According to WC, AgCuPdIn (F$\bar{4}$3m, cubic) has an electronic density of states near the Fermi level (within about 0.2 eV) of 0.328 states/eV per atom and a Fermi-surface average of v$_F$ of 11.10 10⁵ m/s.
At the MACE-MPA-0+D3(BJ) (machine-learned potential) level, AlAsO4 (I-4) (+1.6% biaxial strain in the (001) plane) shows a volume per atom of 17.0 Å^3/atom. In the lab, unstrained AlAsO4 (P3121) shows a volume of 13.63 Å³/atom (293 K, diffraction).
According to r²SCAN, ordered Zr$_{0.5}$Ti$_{0.5}$PdSi$_2$ (Pm, monoclinic) has a lattice parameter a of 4.989 Å, a unit-cell parameter b of 3.537 Å, a c lattice constant of 7.146 Å, a calculated density of 6.125 g/cc, a mean nearest-neighbour distance of 2.451 Å and an angle between the a and c axes of the conventional cell of 93.48 deg.
According to PET-MAD-S 1.6 (machine-learned potential), TiSi2C3 (P63mc) has a volume per atom of 11.2 Å^3/atom.
According to SCAN, ordered Ta$_{1.5}$Nb$_{0.5}$TiC$_3$ (Pm, monoclinic) (ε$_{biax}$ = +2.25% in the (001) plane) has an electronic density of states near the Fermi level (within about 0.4 eV) of 0.315 states/eV per atom.
According to r²SCAN, Pt$_3$Cu$_3$Al$_2$ (R$\bar{3}$m, rhombohedral) has a volume per atom of 13.5 Å^3/atom.
According to PW91, ordered Sn$_{0.625}$Si$_{0.375}$ (P3m1, trigonal) (ε$_{biax}$ = -1.5% in the (0001) plane) has a volume per atom of 29.8 Å^3/atom.
At the SevenNet-l3i5 (machine-learned potential) level, LiLaRu$_2$O$_6$ (P4/mmm, tetragonal) shows a ΔE$_f$ of -1.60 eV atom⁻¹.
At the GGA-PBE level, CuInSn$_2$P$_4$ (I$\bar{4}$, tetragonal) shows a bulk elastic modulus of 62 GPa.
At the DFT-LDA level, PtCu$_3$As$_2$ (P$\bar{4}$m2, tetragonal) (+1.5% shear, axes [001] and [110]) (remark: doubtful) shows a shearing stress of 0.139 GPa.
At the SCAN level, a two-dimensional structure of GaTe shows a harmonic average of the effective mass of holes over crystal directions of 1.869 m₀.
According to PET-OMAD-S (machine-learned potential), matlockite (PbFCl) has a volume per atom of 19.9 Å^3/atom. As measured, it has a volume of 20.32 Å³/atom (diffraction).
According to SevenNet-l3i5 (machine-learned potential), YGaAl2N4 (P2/m) (remark: without LO-TO splitting) has a highest-frequency Γ mode without LO–TO splitting of 754 1/cm.
At the r²SCAN level, YScAlInN$_4$ (Cm, monoclinic) (ε_[001] = -2.4%, uniaxial) shows a volume per atom of 11.9 Å^3/atom.
According to GGA-PBE, zinc blende Si$_{0.5}$Ge$_{0.5}$ (under biaxial strain of +1.5% in the (001) plane, other dimensions fixed) (remark: doubtful: the result may have an error that comes from the set-up or the analysis) has an electron band mass of 0.29 m₀.
At the PBE+U level, Pb$_3$Nb$_2$O$_8$ (C2, monoclinic) shows a harmonic average of the effective mass of holes over crystal directions of 1.152 m₀.
At the GGA-PBE level, Ca$_2$InSb (Amm2, orthorhombic) shows an electronic density of states near the Fermi level (within about 0.2 eV) of 0.674 states/eV per atom and a Fermi-surface average of v$_F$ of 3.621 10⁵ m/s.
At the PET-OMAD-S (machine-learned potential) level, In$_6$PAs$_5$ (P3m1, trigonal) (ε$_{biax}$ = -2.4% in the (0001) plane) shows a lowest optical-branch frequency at the BZ center (negative for an imaginary mode) of 26.87 1/cm.
At the MACE-MPA-0 (machine-learned potential) level, ceria (CeO2) (Fm-3m) shows a total energy with respect to the anatase phase of -150.2 meV/atom.
According to r²SCAN, H$_2$ZrMoO$_6$ (R$\bar{3}$, rhombohedral) has a harmonic average of the effective mass of holes over crystal directions of 0.732 m₀.
At the r²SCAN level, Cs$_4$Au$_6$S$_5$ (P31m, trigonal) shows a calculated E$_g$ (direct) of 2.600 eV.
At the HSEsol level, Au6CdZrSe6 (R3) shows a calculated E$_g$ (direct) of 1.310 eV.
According to PET-OMat-S (machine-learned potential), SnO2 (P42/nmc) has a volume per atom of 11.9 Å^3/atom. In experiments on SnO2 (P42/mnm), the volume is 11.92 Å³/atom (diffraction).
At the GGA-PBE level, ordered Cd$_{0.5}$Zn$_{0.5}$Ga$_2$O$_4$ (F$\bar{4}$3m, cubic) shows a calculated E$_g$ (direct) of 2.079 eV.
According to GW (G0W0 from PBE), NaAgNb$_2$O$_6$ (R3, rhombohedral) has a calculated E$_g$ (direct) of 3.576 eV.
At the SevenNet-0 (machine-learned potential) level, MnCoPtNi (Pmm2, orthorhombic) (ε$_{biax}$ = +0.5% in the (100) plane) shows a volume per atom of 12.3 Å^3/atom.
At the r2SCAN+rVV10 level, VTeF$_2$ (P4/mmm, tetragonal) (in the TaTeF$_2$ lattice) shows a net magnetic moment μ of 0.28 Bohr magnetons per atom.
At the WC level, ordered Zr$_{0.5}$Ti$_{0.5}$O$_2$ (I$\bar{4}$m2, tetragonal) shows a calculated E$_g$ (direct) of 2.538 eV. As measured, Zr0.5Ti0.5O2 (alloy, Pbcn) has a band gap of 3.65 eV (diffuse reflectance at room temperature).
At the SevenNet-l3i5 (machine-learned potential) level, VMoN2 (P3m1) shows a volume per atom of 9.6 Å^3/atom.
At the r2SCAN+rVV10 level, rhombohedral MoS$_2$ (ε_[11$\bar{2}$0] = +0.8%, uniaxial) shows a volume per atom of 18.1 Å^3/atom. Experiment gives unstrained MoS2 (R3m) a volume of 17.68 Å³/atom (diffraction).
According to SevenNet-l3i5 (machine-learned potential), ZrO$_2$ (Pca2$_1$, orthorhombic) has an energy difference ΔE with respect to the fluorite structure of -46.09 meV/atom.
According to GGA-PBEsol, Ta2O5 (Pmm2) (-0.5% uniaxial strain along [001]) has an electron band mass of 0.56 m₀.